Calculated properties

With PET-OMAD-S (machine-learned potential), we obtain for orthorhombic HAuO2 (space group Pmn2_1) (pressure: 10 GPa) a cell volume per atom of 9.2 Å³/atom. Calculations on rhombohedral KLiNb2O6 (space group R3) ((0001) in-plane biaxial strain of -1%) with DFT (PBE) yield an a-axis lattice constant of 5.303 Å, a c lattice constant of 18.94 Å, a theoretical density of 3.540 g cm⁻³, an average distance from each atom to its closest neighbor of 1.984 Å, a minimum first-shell distance around K of 2.709 Å and a largest K–ligand distance in the first coordination shell of 2.854 Å. Calculations on rhombohedral MgI2 (space group R-3m) with revPBE+D3 yield a theoretical E_gap of 3.41 eV. Calculations on hexagonal Sr3CrN3 (space group P6_3/m) (+3% strain along [0001], no Poisson relaxation) with DFT (PBE) yield an average distance from each atom to its closest neighbor of 2.154 Å, a minimum first-shell distance around N of 1.730 Å and a largest N–ligand distance in the first coordination shell of 1.730 Å. With AM05, we obtain for orthorhombic Cs2Ca2Cl5Br (space group Cmmm) a theoretical E_gap of 5.20 eV. Calculations on cubic ScZrPd4 (space group F-43m) with PET-OMat-S (machine-learned potential) yield a cell volume per atom of 17.5 Å³/atom. Calculations on cubic SrSeO4 (space group F-43m) with HSE06@PBE yield a theoretical E_gap of 4.75 eV. Calculations on tetragonal ZrO2 (space group P4_2/nmc) with GW (G0W0@PBE) yield a theoretical direct band gap of 5.644 eV. Measurements on ZrO2 (tetragonal, P42/nmc) find a smallest direct gap of 5.87 eV (film, nanostructure, 5 nm layers in Al2O3 nanolaminate, Al2O3 absorption subtracted, optical transmission and reflection). With MACE-MPA-0 (machine-learned potential), we obtain for monoclinic Co4TaZrSi4 (space group C2/m) a cell volume per atom of 13.0 Å³/atom. Calculations on TiGe2O6 (space group C2) with DFT (PBEsol) yield a compression modulus of 20 GPa. With DFT (PBE), we obtain for tetragonal SnSc2HfO6 (space group P4/mmm) (pressure: 6 GPa) an a-axis lattice constant of 3.878 Å, a c lattice constant of 8.161 Å, a theoretical density of 6.538 g cm⁻³, an average distance from each atom to its closest neighbor of 2.121 Å and a mean Sc-site bond distance (CN = 6) of 2.003 Å. With PBE+D3(BJ), we obtain for Mo3ReS8 (space group Pmm2) (-4.5% biaxial strain in the (010) plane) an a-axis lattice constant of 2.991 Å, a b of 12.28 Å, a c lattice constant of 5.203 Å, a theoretical density of 6.351 g cm⁻³, an average distance from each atom to its closest neighbor of 2.376 Å and a minimum first-shell distance around Mo of 2.372 Å. Calculations on rhombohedral ordered Ge0.5Si2.5N4 (space group R-3m) with DFT (PBEsol) (remark: without LO-TO splitting) yield a top zone-centre optical mode of 928 cm-1. With PBE+U, we obtain for orthorhombic NaLa4FeO8 (space group Cmmm) an E_form of -3.14 eV atom⁻¹. Calculations on SnC3 (space group P-4m2) with rev-vdW-DF2 yield a compression modulus of 192 GPa. Calculations on tetragonal Cr3P (space group I-42m) ((110) in-plane biaxial strain of -2%) with DFT (PBE) (remark: doubtful) yield an E_strain of 14.39 meV atom⁻¹. With DFT (PBE), we obtain for tetragonal TiTaRu2 (space group P4/mmm) (uniaxially strained by +1% along [001]) a cell volume per atom of 15.3 Å³/atom. With DFT (PBEsol), we obtain for VOTe (space group Pmn21) a theoretical density of 5.780 g cm⁻³, an average distance from each atom to its closest neighbor of 2.208 Å, an a-axis lattice constant of 3.070 Å, a b of 6.666 Å, a c lattice constant of 5.462 Å and a mean V-site bond distance (CN = 3) of 1.909 Å. Calculations on rhombohedral ordered Mg0.5Zn0.5O (space group R-3m) ((0001) in-plane biaxial strain of -1.2%) with HSE06@PBE yield a theoretical direct band gap of 4.938 eV. Measurements on Mg0.5Zn0.5O (alloy, P63mc) find a band gap of 4.5 eV (film). Calculations on hexagonal WSiC2 (space group P6_3mc) (uniaxially strained by -3% along [11-20]) with optB88-vdW yield a theoretical E_gap of 0.00 eV. Calculations on orthorhombic InAuO (space group Cmme) (pressure: 6 GPa) with DFT (r2SCAN) yield a cell volume per atom of 18.1 Å³/atom. With PBEsol+U, we obtain for CdCoF4 (space group Cmmm) (remark: doubtful) a hole effective mass (harmonic mean over directions) of 7.181 m₀. Calculations on rhombohedral InF3 (space group R-3c) with HSE06@PBE yield a theoretical E_gap of 6.30 eV. In experiments on it, the band gap is 8.2 eV. With MACE-MPA-0 (machine-learned potential), we obtain for monoclinic SnGeSi4N8 (space group Pm) a VRH shear modulus G of 76.21 GPa, an aggregate Young's modulus Y (VRH) of 200.7 GPa, a Poisson's ratio from the Hill-averaged bulk and shear moduli of 0.317, a Vickers hardness HV from an empirical formula of 11.51 GPa, an isotropic aggregate VP of 8.284 km s⁻¹ and a speed of sound (shear waves, polycrystal) of 4.289 km s⁻¹.